Computed values

tetragonal Mo3P [No. 121] was studied in DFT (r2SCAN), where its bulk modulus B equals 270 GPa. orthorhombic Ce4N3F (201) [No. 65] was studied in DFT (r2SCAN), where its vacuum work function equals 2.46 eV. Within DFT (r2SCAN), Lu3PtAl3Ge2 [P-62m] is found to have a net magnetic moment μ of 0.00 Bohr magnetons per atom. monoclinic BaSrLuBiO6 [No. 7] was studied in MPB, on r²SCAN with the gap of HSE06, where its short-wavelength limit of anomalous group-velocity dispersion in a waveguide equals 738 nm. Within DFT (r2SCAN), monoclinic TiP3O9 [No. 9] (remark: the magnetic order is undecided) is found to have a net magnetic moment μ of 0.08 Bohr magnetons per atom. Within DFT-PBEsol, tetragonal CaZrMn4Si4 [No. 123] is found to have a phonon-limited current spin polarization P, maximized over direction of 0.00 %, a magnitude of the mean spin polarization P of the phonon-limited conductivity of 0.00 % and an electron-phonon resistivity at 300 K along the direction of highest conductivity of 38.06 μΩ·cm. In experiments on Ba2Mn2Bi2O (P63/mmc), the volume is 28.68 Å³/atom (diffraction). hexagonal Ba2Mn2Bi2O [No. 194] was studied in r²SCAN+rVV10, where its mean atomic volume equals 28.3 Å^3/atom. Within r²SCAN, of the electrons alone, at long wavelengths, rhombohedral Y6WO12 [No. 148] is found to have a refractive index of 2.051 and a birefringence δ of 0.052.